τ-Nb₂Co₂₁B₆ / DFT-PBE / maximum site-projected spin moment: 1.600 μB
rhombohedral Mn₇Ni₆Ga₁₃ (R-3m) / DFT-PBE / maximum site-projected spin moment: 2.790 μB
CrGeTe₃, 2D sheet, +2.4% biaxial strain in its plane / DFT-PBE / total magnetic moment per atom: 0.60 μB/atom
rock-salt CsH / DFT-PBEsol / calculated energy gap: 2.07 eV; vs experiment: band gap 4.4 eV (at zero pressure)
Bi₂ScSbSe₂Te₄, 2D sheet / DFT-PBE / calculated energy gap: 0.90 eV
rhombohedral HfTa₂TiSi₄ (R3m) / rSCAN (remark: doubtful: it includes the strain energy of another functional's geometry) / E_form: -0.31 eV atom⁻¹
tetragonal TiAuCu₂ (P4/mmm) / DFT-PBE (remark: doubtful: it includes the strain energy of another functional's geometry) / E_form: -0.09 eV atom⁻¹
cubic BeY₃PS₄ (P-43m) / PW91 / calculated energy gap: 1.72 eV
CsCrBr3 (C2/m) / MACE-MPA-0 (machine-learned potential) / E_form: -1.30 eV atom⁻¹
trigonal B₂AsSb (P3m1) / PW91 / mean atomic volume: 16.5 Å3/atom
tetragonal ScBa₂BiO₆ (P4/mmm), +4.5% biaxial strain in the (001) plane / DFT-PBE / E_strain: 45.55 meV/atom / ⟨σ∥⟩ (tension positive): 9.453 GPa
tetragonal CaMnB₄C₄ (P4/m) / MACE-MPA-0 (machine-learned potential) / mean atomic volume: 10.3 Å3/atom
Li5PS4Cl2 (Amm2) / DFT-PBE / electron effective mass m*: 1.26 mₑ
monoclinic MgSn₅O₆ (Pm), at 5 GPa / r2SCAN+D3(BJ) / directional harmonic mean hole mass ⟨1/mh*⟩⁻¹: 0.748 mₑ
orthorhombic K₂BiNbO₆ (Pmm2) / DFT-PBEsol / mean atomic volume: 13.8 Å3/atom
rhombohedral HgMgSeTe (R3m) / LAK / electron effective mass m*: 0.08 mₑ
monoclinic In₇AlP₆Sb₂ (Pm) / PET-OMat-S (machine-learned potential) / Debye temperature from elastic constants: 263.3 K
orthorhombic MgVO₃ (Cmcm) / MACE-MPA-0 (machine-learned potential) / mean atomic volume: 14.6 Å3/atom; vs experiment: MgVO3 (Cmmm): volume 13.88 Å³/atom (diffraction)
monoclinic Ge₃SiO₈ (P2), +0.5% biaxial strain in the (001) plane / PBE0@PBE / calculated energy gap: 5.18 eV
cubic Al₃InP₄ (P-43m), +0.5% biaxial strain in the (001) plane / GLLB-SC / directional harmonic mean hole mass ⟨1/mh*⟩⁻¹: 0.389 mₑ
orthorhombic KScTi₂O₆ (Amm2) / SCAN / calculated energy gap: 2.86 eV
orthorhombic Co₂GeSi (Pmn2₁) / DFT-PBEsol / mean atomic volume: 12.0 Å3/atom
GeSi3 (C2/m), at 1 GPa / GFN1-xTB (tight binding) / calculated energy gap: 0.31 eV
monoclinic NiFe (C2/m) / DFT-PBE / shortest Ni–X distance (X in the first shell): 2.460 Å / distance from nickel to the furthest atom in its first coordination sphere: 2.586 Å